[BEEF-vdW] AlB2-type manganese diboride: lattice parameter a = 2.999 Å, unit-cell parameter c = 2.979 Å; vs measured: a = 3.006, c = 3.038 Å (powder, 300 K, X-ray diffraction)
[HSE] zinc blende beryllium telluride: lattice parameter a = 5.634 Å; vs measured: a = 5.622 Å
[SCAN] C15 LuAl₂: lattice parameter a = 7.683 Å; vs measured: a = 7.744 Å (powder XRD)
[r²SCAN] K2O2 (Cmce): lattice parameter a = 6.694 Å, cell parameter along the b axis = 6.961 Å, unit-cell parameter c = 6.450 Å; vs measured: a = 6.736, b = 7.001, c = 6.479 Å (diffraction, on the paper's own axes)
[vdW-DF2] B2 ZrCo (Pm-3m): lattice parameter a = 3.259 Å; vs measured: a = 3.196 Å (X-ray diffraction)
[GGA-PBEsol] orthorhombic iron oxychloride (Pmmn): lattice parameter a = 3.324 Å, cell parameter along the b axis = 3.640 Å, unit-cell parameter c = 8.160 Å; vs measured: a = 3.79 Å (on the paper's own axes)
[HSEsol] rhombohedral lanthanum aluminate (R3̄c): lattice parameter a = 5.321 Å, unit-cell parameter c = 12.978 Å; vs measured: a = 3.791 Å (perovskite, 298 K, pseudocubic)
[OFR2] D022 VAl3 (I4/mmm): lattice parameter a = 3.736 Å, unit-cell parameter c = 8.220 Å; vs measured: a = 3.777, c = 8.324 Å (powder X-ray diffraction)
[HSEsol] β-silver molybdate: lattice parameter a = 9.231 Å; vs measured: a = 9.28 Å (H1_1 (spinel type), diffraction)
[LAK] NaGe3P3 (Pmc21): lattice parameter a = 3.675 Å, cell parameter along the b axis = 8.437 Å, unit-cell parameter c = 10.577 Å; vs measured: a = 3.628, b = 8.407, c = 10.332 Å (93 K, diffraction, on the paper's own axes)
[r²SCAN0] GdPd (Cmcm): lattice parameter a = 3.787 Å, cell parameter along the b axis = 10.683 Å, unit-cell parameter c = 4.545 Å; vs measured: a = 3.736, b = 10.55, c = 4.548 Å (diffraction, on the paper's own axes)
[GGA-PBEsol] CdSc₂S₄ thiospinel: lattice parameter a = 10.668 Å; vs measured: a = 10.733 Å (spinel)
[GGA-PBEsol] triclinic K₂Mn(SO₄)₂·2H₂O (P1̄): lattice parameter a = 6.514 Å, unit-cell parameter c = 10.686 Å, interaxial angle alpha = 72.42 deg, β = 74.09 deg
[rev-vdW-DF2] hexagonal Ce₇Ni₃ (P6₃mc): lattice parameter a = 9.437 Å, unit-cell parameter c = 5.930 Å
[AM05] PrAs (Fm-3m): lattice parameter a = 6.005 Å; vs measured: a = 6 Å (NaCl type (B1))
[rev-vdW-DF2] alpha-strontium metatantalate: lattice parameter a = 11.077 Å, cell parameter along the b axis = 7.654 Å, unit-cell parameter c = 5.624 Å; vs measured: a = 11.013, b = 7.632, c = 5.621 Å (diffraction, on the paper's own axes)